Computed values

When CMgN2 (Cmcm) is calculated with r2SCAN+rVV10, the formation energy per atom is -0.76 eV atom⁻¹. In experiments on CMgN2 (R-3m), the formation enthalpy is -60.3 kcal/mol (298 K). When MoN2NbZr (P4/nmm) is calculated with DFT-r2SCAN, the bulk modulus K is 279 GPa. We ran DFT-r2SCAN on Al2O5Zn2 (P21) and found that its formation energy per atom is -2.56 eV atom⁻¹. When P4S5 (P21) is calculated with r2SCAN+rVV10, the bulk modulus K is 12 GPa. We ran r2SCAN+rVV10 on orthorhombic GeMgN2 (Pna21) and found that its formation energy per atom is -0.79 eV atom⁻¹. When Ba3SnO (P63/mmc) is calculated with r2SCAN+rVV10, the shear modulus is 23 GPa and the E is 55 GPa. When Ca5P4V (Cm) is calculated with DFT-r2SCAN, the calculated bandgap energy is 0.00 eV. We ran DFT-r2SCAN on Th4FeCoC4H2 (Pmmm) and found that its formation energy per atom is -0.39 eV atom⁻¹. When IrO2 (P-3m1) is calculated with r2SCAN+rVV10, the mean atomic volume is 11.4 Å3/atom. Experimentally, IrO2 (P42/mnm) has a volume of 10.68 Å³/atom (diffraction). We ran r2SCAN+U on Mn3O4 (I41/amd) and found that its bulk modulus K is 142 GPa. In experiments on it, the bulk modulus is 137 GPa (hausmannite, powder, isothermal, K' assumed 4, diamond anvil cell XRD). We ran r2SCAN+rVV10 on AsGaO6Ti (P42nm) and found that its calculated Eg^dir is 2.09 eV. We ran DFT-r2SCAN on As16Si3 (I-42d) and found that its net spin moment is 0.00 μB/atom. When Ge2NiO6 (P42/mnm) is calculated with r2SCAN+U, the shear modulus is 134 GPa and the E is 342 GPa. When Al4Au3Sr (P4/mmm) is calculated with DFT-r2SCAN, the formation energy per atom is -0.62 eV atom⁻¹. When B8MnMo2V (R3m) is calculated with DFT-r2SCAN, the net spin moment is 0.17 μB/atom. When MoO2Sc (C2/c) is calculated with DFT (HSE06), the bandgap of the HSE06 calculation used as input to G0W0 is 0.29 eV. When CoLa2O6Sr (P-1) is calculated with r2SCAN+U, the calculated bandgap energy is 0.97 eV. We ran DFT-r2SCAN on LaMoSr (I4/mmm) (remark: the magnetic order is undecided) and found that its net spin moment is 0.07 μB/atom. When F2OSn2 (P21/c) is calculated with r2SCAN+U+rVV10, the calculated Eg^dir is 2.28 eV. We ran DFT-r2SCAN on Al6O12W(0001) (R-3) and found that its surface formation energy is 1.08 J/m^2. We ran DFT-r2SCAN on NaO8Ru3 (P-3m1) and found that its crystal density is 5.03 g/cm^3, its E_hull (compound itself excluded from the hull) is 148 meV per atom and its E_coh per atom is 4.60 eV atom⁻¹. When In3O6W (Ia-3d) is calculated with DFT-r2SCAN, the net spin moment is 0.00 μB/atom. We ran DFT-HSE06 on CdI2-type Se2Sn and found that its calculated Eg^dir is 1.85 eV. Measurements on Se2Sn (P-3m1) find a smallest direct gap of 1.62 eV (CdI2 type (C6), direct transition, optical absorption). We ran r2SCAN+rVV10 on Mn2SeTe2 (P-1) and found that its calculated bandgap energy is 0.00 eV. We ran DD-r2SCANH with spin-orbit coupling on BiNbO4 (Pnna) and found that its calculated bandgap energy is 4.62 eV. When it is measured, the optical gap is 3.08 eV (at an unstated temperature, by diffuse reflectance, on a polycrystal). When AuCr2O4Sb (R3) is calculated with r2SCAN+U+rVV10, the maximum local magnetic moment is 2.41 Bohr magnetons, the saturation magnetisation μ_0M_s is 0.00 T, the Fermi-level spin polarization magnitude is 0.00 % and the energy change from FM to the most stable non-FM ordering is -62 meV per magnetic atom. When O13Ti8 (R-3) is calculated with r2SCAN+U, the calculated Eg^dir is 1.05 eV. We ran DFT-r2SCAN on CoCu2Ni2 (R-3m) (remark: the magnetic order is undecided) and found that its maximum local magnetic moment is 2.01 Bohr magnetons, its saturation magnetisation μ_0M_s is 0.00 T, its Fermi-level spin polarization magnitude is 0.00 % and its energy change from FM to the most stable non-FM ordering is -2 meV per magnetic atom. We ran r2SCAN+U on ZnFeIn2Ga2O7N (P3m1) and found that its formation energy per atom is -1.71 eV atom⁻¹. When CMn2V(1 1 0) (Pnma) is calculated with DFT-r2SCAN, the E_vac − EF is 4.15 eV. We ran PBEsol+DMFT at 600 K with U = 6.5 eV and a fixed double counting, paramagnetic on Ca3N3Ti (Cmcm) (u: 6.5, double counting: fixed, bands: pbesol, kelvin: 600) and found that its charge gap of the paramagnetic DMFT solution is 0.0 eV, its mass enhancement m*/m from DFT+DMFT is 1.62, its Sommerfeld coefficient γ per formula unit from DMFT is 5.3 mJ/(mol K²), its largest long-lived local moment along one axis in paramagnetic DMFT is 0.32 Bohr magnetons and its largest equal-time local moment along one axis in DMFT is 1.51 Bohr magnetons. When Al3CoPt4 (I4/mmm) is calculated with DFT-r2SCAN, the maximum local magnetic moment is 1.87 Bohr magnetons, the saturation magnetisation μ_0M_s is 0.00 T, the Fermi-level spin polarization magnitude is 0.00 % and the energy change from FM to the most stable non-FM ordering is -123 meV per magnetic atom.